Q: What does PBE+D3 give for GeP in No. 12?
A: The theoretical widest gap near the Fermi level is 0.366 eV and the theoretical gap between filled and empty levels is 0.366 eV.
As measured, it has a band gap of 0.9 eV.

Task: estimate the PBEsol0 result for the P_As defect (site 3 of 5) in Al3Ga3As5Sb in No. 156 (1 out of 15).
Answer: theoretical widest gap near the Fermi level 1.094 eV and theoretical gap between filled and empty levels 1.094 eV

Task: estimate the LDA result for a neutral Zn vacancy (site 4 of 6) in Zn3SeTe2 in P3m1 (36-atom cell).
Answer: theoretical widest gap near the Fermi level 0.374 eV and theoretical gap between filled and empty levels 0.000 eV

Q: What does GGA-PBEsol give for the Zr_Sc defect in scandium indium nitride Sc2InN3 in No. 139 (1 out of 10)?
A: The theoretical widest gap near the Fermi level is 0.390 eV and the theoretical gap between filled and empty levels is 0.000 eV.